Simulation summary

| Compound | Symmetry | Case | Method | Result | experiment |
|---|---|---|---|---|---|
| cytosine monohydrate (C₄H₇N₃O₂) | - | - | rMS-RPBEl | theoretical minimum vertical band gap 3.558 eV | - |
| Ga₂BAs₃ | Cmc2₁ | - | r2SCAN | cell volume per atom 19.5 Å^3/atom | - |
| SnPb₂SrTe₃S | Pm | in the unit cell of CaPb₂SnTe₃S | PBEsol | hole effective mass (harmonic mean over directions) 0.096 m_e | - |
| Pt3Pd4Ge4 | P3m1 | - | vdW-DF3-opt2 | D(E) averaged from about 0.4 eV below to about 0.4 eV above E_F 0.299 states/eV per atom | - |
| Sr₂SeI₂ | P-3m1 | - | r2SCAN+D3(BJ) | cell volume per atom 38.9 Å^3/atom | - |
| WSSe | P-6m2 | - | rev-vdW-DF2 | theoretical VBM–CBM gap 0.84 eV | WSSe (P3m1): optical gap = 1.84 eV (film, 1 layer, photoluminescence band centre) |
| InGa₂B₂Bi₅ | R3m | biaxially strained by +3.6% in the (0001) plane | PBEsol | cell volume per atom 29.6 Å^3/atom | - |
| PdZrSr₂O₆ | Fm-3m | - | PBEsol | bulk modulus 170 GPa | - |